Lu3ScB8 (space group P6/mmm) was studied in PET-OMat-S (machine-learned potential), where its Hill shear modulus equals 172.5 GPa, its Young's modulus E in the Hill approximation equals 386.4 GPa, its stiffness matrix element C11 equals 411.1 GPa, its stiffness matrix element C12 equals 34.67 GPa, its stiffness matrix element C13 equals 72.39 GPa and its stiffness matrix element C33 equals 346.1 GPa.

CuCrO2 (space group Cmcm) (at 1.5 GPa) was studied in DD-r2SCANH, where its largest on-site spin moment equals 2.548 μB. As measured, CuCrO2 (R-3m) has an ordered moment of 2.8 μB (for Cr, give or take 0.2, the largest moment of an elliptical helix, at 5 K, by neutron diffraction, on a single crystal).